Pd in Fm-3m
functional: SevenNet-0 (machine-learned potential)
shear modulus (Hill average): 44.51 GPa
Young's modulus (Hill average): 122.5 GPa
elastic constant C11: 192.3 GPa
elastic constant C12: 150.1 GPa
elastic constant C44: 72.93 GPa
Poisson's ratio (Hill average): 0.376
expt.: shear modulus = 44 GPa (ultrasonic pulse-echo overlap), Young's modulus = 124 GPa (fcc), C11 = 222.13 GPa (single crystal, 293 K, ultrasonic), C12 = 176 GPa (cubic, single crystal, 298 K, adiabatic), C44 = 71.2 GPa (0 K, adiabatic), Poisson's ratio = 0.375

Pd2Pt2Al3Ge in P1
functional: MACE-MPA-0 (machine-learned potential)
shear modulus (Hill average): 53.85 GPa
Young's modulus (Hill average): 144.2 GPa
highest zone-centre vibration of the computed cell: 286.9 cm⁻¹
energy of mixing from Pd4Al3Ge and Pt4Al3Ge in the R3 structure: -26.21 meV/atom
Poisson's ratio (Hill average): 0.339
longitudinal speed of sound in a polycrystal: 4.570 km/s

monoclinic Mg2SnGeO6 in Cm
functional: rigid-ion Morse (force field)
shear modulus (Hill average): 56.36 GPa
Young's modulus (Hill average): 147.0 GPa
highest zone-centre vibration of the computed cell: 883.4 cm⁻¹
Poisson's ratio (Hill average): 0.304
longitudinal speed of sound in a polycrystal: 6.537 km/s
transverse speed of sound in a polycrystal: 3.469 km/s

monoclinic Te in C2
functional: MACE-MPA-0+D3(BJ) (machine-learned potential)
remark: doubtful: it relaxed to a cell whose proportions differ from the given one's by over 8%
shear modulus (Hill average): 10.68 GPa
Young's modulus (Hill average): 29.77 GPa
elastic constant C11: 80.21 GPa
elastic constant C12: 29.55 GPa
elastic constant C44: 5.46 GPa
Poisson's ratio (Hill average): 0.393
expt.: Te (P3121): Young's modulus = 41 GPa; Te (hexagonal, P3121): Poisson's ratio = 0.33; Te (trigonal, P3121): shear modulus = 16 GPa

cubic BaCaSn2O6 in Fm-3m
functional: MACE-MPA-0 (machine-learned potential)
shear modulus (Hill average): 85.26 GPa
Young's modulus (Hill average): 213.4 GPa
highest zone-centre vibration of the computed cell: 756.5 cm⁻¹
Poisson's ratio (Hill average): 0.251
longitudinal speed of sound in a polycrystal: 6.525 km/s
transverse speed of sound in a polycrystal: 3.761 km/s

rhombohedral InAl2GaO6 in R3
functional: MACE-MPA-0+D3(BJ) (machine-learned potential)
shear modulus (Hill average): 104.2 GPa
Young's modulus (Hill average): 266.7 GPa
elastic constant C11: 382.9 GPa
elastic constant C12: 162.8 GPa
elastic constant C13: 110.8 GPa
elastic constant C33: 302.8 GPa

monoclinic YScTa2O8 in P2
functional: DFT (PBEsol)
shear modulus (Hill average): 49.87 GPa
Young's modulus (Hill average): 133.0 GPa
highest zone-centre vibration of the computed cell: 810.3 cm⁻¹
Poisson's ratio (Hill average): 0.334
longitudinal speed of sound in a polycrystal: 5.286 km/s
transverse speed of sound in a polycrystal: 2.641 km/s

cubic Sc4CN3 in Pm-3m
functional: MACE-MPA-0 (machine-learned potential)
shear modulus (Hill average): 130.8 GPa
Young's modulus (Hill average): 312.5 GPa
highest zone-centre vibration of the computed cell: 531.8 cm⁻¹
energy of mixing from ScN and ScC in the Fm-3m structure: 34.84 meV/atom
Poisson's ratio (Hill average): 0.195
longitudinal speed of sound in a polycrystal: 9.232 km/s

B1 NaBr
functional: MACE-MPA-0 (machine-learned potential)
shear modulus (Hill average): 11.37 GPa
Young's modulus (Hill average): 28.35 GPa
elastic constant C11: 37.73 GPa
elastic constant C12: 9.15 GPa
elastic constant C44: 9.75 GPa
Poisson's ratio (Hill average): 0.247
expt.: shear modulus = 11.57 GPa (rock salt, 295 K, Hill average of single-crystal constants, ultrasonic pulse), Young's modulus = 29 GPa, C11 = 40.37 GPa (single crystal, 298 K), C12 = 10.01 GPa (cubic, single crystal, 300 K), C44 = 9.9 GPa (NaCl structure, single crystal, 298 K, adiabatic, ultrasonic), Poisson's ratio = 0.27 (single crystal, 300 K, isotropic average of handbook single-crystal elastic constants)

rhombohedral FeCoSi4 in R-3m
functional: MACE-MPA-0 (machine-learned potential)
shear modulus (Hill average): 40.88 GPa
Young's modulus (Hill average): 113.2 GPa
elastic constant C11: 242.4 GPa
elastic constant C12: 129.9 GPa
elastic constant C13: 113.2 GPa
elastic constant C33: 268.6 GPa

rhombohedral Hg2Zn3S5 in R3m
functional: PET-OMat-S (machine-learned potential)
shear modulus (Hill average): 23.57 GPa
Young's modulus (Hill average): 62.36 GPa
Poisson's ratio (Hill average): 0.323
longitudinal speed of sound in a polycrystal: 4.036 km/s
transverse speed of sound in a polycrystal: 2.065 km/s
elastic Debye temperature: 243.0 K

hexagonal AlB5N6 in P-62m
functional: r2SCAN+rVV10
shear modulus (Hill average): 74.65 GPa
Young's modulus (Hill average): 189.0 GPa

AgTe3 in Im-3m
functional: PET-OMAD-S (machine-learned potential)
shear modulus (Hill average): 20.40 GPa
Young's modulus (Hill average): 54.79 GPa
elastic constant C11: 117.1 GPa
elastic constant C12: 28.66 GPa
elastic constant C44: 11.44 GPa
Poisson's ratio (Hill average): 0.343

Pb3Cd3SeS2Te3 in Cm
functional: SevenNet-0 (machine-learned potential)
shear modulus (Hill average): 14.54 GPa
Young's modulus (Hill average): 39.32 GPa
highest zone-centre vibration of the computed cell: 172.4 cm⁻¹
energy of mixing from PbCdSeTe and PbCdSTe in the R3m structure: 0.452 meV/atom
Poisson's ratio (Hill average): 0.352
longitudinal speed of sound in a polycrystal: 2.947 km/s

monoclinic Sc5InN6 in C2/m
functional: PET-MAD-S 1.6 (machine-learned potential)
shear modulus (Hill average): 144.9 GPa
Young's modulus (Hill average): 347.2 GPa

orthorhombic In2Al2As3Sb in Amm2
functional: DFT (PBEsol)
shear modulus (Hill average): 29.42 GPa
Young's modulus (Hill average): 75.59 GPa
highest zone-centre vibration of the computed cell: 341.9 cm⁻¹
Poisson's ratio (Hill average): 0.285
Vickers hardness (empirical estimate): 4.442 GPa
longitudinal speed of sound in a polycrystal: 4.488 km/s